Crystal & Space group & System & Functional & Result & measured \\
\hline
sulvanite-type copper tantalum selenide & - & - & r²SCAN+rVV10 & formation energy -0.57 eV per atom & - \\
MgZn2Se3 & Cc & - & r²SCAN & density 4.54 g/cm³; energy above competing phases 13 meV/atom; cohesive energy 3.09 eV/atom & - \\
monoclinic niobium(IV) telluride & - & - & optB86b-vdW & volume 26.2 Å³ per atom & volume 26.20 Å³/atom (diffraction) \\
tetragonal thallium indium telluride & - & - & r²SCAN+rVV10 with the gap of HSE06, with independent particles & film's extinction coefficient k at 193 nm 2.24; film's refractive index n at 193 nm 1.17 & - \\
Zr$_{3}$SiO$_{8}$ & #121 & - & the Bethe-Salpeter equation (on r²SCAN's bands) & binding energy of the lowest singlet exciton by the Bethe-Salpeter equation 0.901 eV; height of the lowest singlet exciton above the lowest triplet 35.6 meV; best-polarised oscillator strength of the first bright exciton 0.3 per nm³; total oscillator strength of the first bright exciton 0.19 per nm³; separation of the lowest singlet from the first that isn't dark 322 meV; height of the first bright exciton above the lowest singlet 324 meV & - \\
TlHf$_{2}$C & #194 & - & Ziman's formula (on r²SCAN's electron-phonon coupling, with PBEsol's spin-orbit correction) & rise of the phonon-limited resistivity with temperature at 300 K in r2SCAN, with any correction for spin-orbit coupling 0.384 % per K & - \\
Ba12Ga3O4 & Im-3 & - & r²SCAN+rVV10 & density 5.03 g/cm³; energy above competing phases 23 meV/atom; cohesive energy 3.83 eV/atom; states at Fermi level 0.44 per eV per atom & - \\
HfMoSi & Pnma & (210) surface & learned potential, on a structure that it relaxed and DFT didn't & adsorption energy of O by a learned potential, on a structure that it relaxed and DFT didn't -2.00 eV & - \\
Ta$_{4}$N$_{5}$ & #87 & - & r²SCAN & bulk modulus 313 GPa & - \\
PbTl$_{2}$O$_{4}$ & #227 & temperature: 300 & self-consistent phonons (a learned potential corrected by r²SCAN, on DFT's structure as the potential relaxed it when warm) & lowest static frequency in the superlattice at 300 K by SCPH in a potential corrected to r2SCAN 16 cm⁻¹; static frequency of the softest mode that doubles the cell at 300 K by SCPH in a potential corrected to r2SCAN 16 cm⁻¹; static frequency of the lowest optical mode at Γ at 300 K by SCPH in a potential corrected to r2SCAN 49 cm⁻¹; anharmonicity σ, with zero-point motion, at 300 K by SCPH in a potential corrected to r2SCAN 0.34; volume at 300 K by SCPH in a potential corrected to r2SCAN 16.77 Å³ per atom; vibrational free energy at 300 K by SCPH in a potential corrected to r2SCAN -9.1 meV per atom & - \\
GaCdSbS & #160 & - & r²SCAN & density 5.13 g/cm³; energy above competing phases 13 meV/atom; cohesive energy 2.86 eV/atom & - \\
Ti$_{3}$GeO$_{8}$ & #21 & - & r²SCAN & volume 11.2 Å³ per atom & - \\